Computed values

Sn4N (Cmmm) | LDA | density of states N(E) averaged over approximately E_F ± 0.2 eV: 0.455 states/eV per atom
Rb4HCl2Br (P2/m) | AM05 | calculated energy band gap: 3.5 eV
Ca4PoTe3 (Pm-3m) | LDA | heat of formation: -1.7 eV/atom
intermetallic Li2IrGa (F-43m) | AM05 | cell volume per atom: 13 Å³ per atom; vs lab value: Li2IrGa (Fm-3m): volume = 13.77 Å³/atom (diffraction)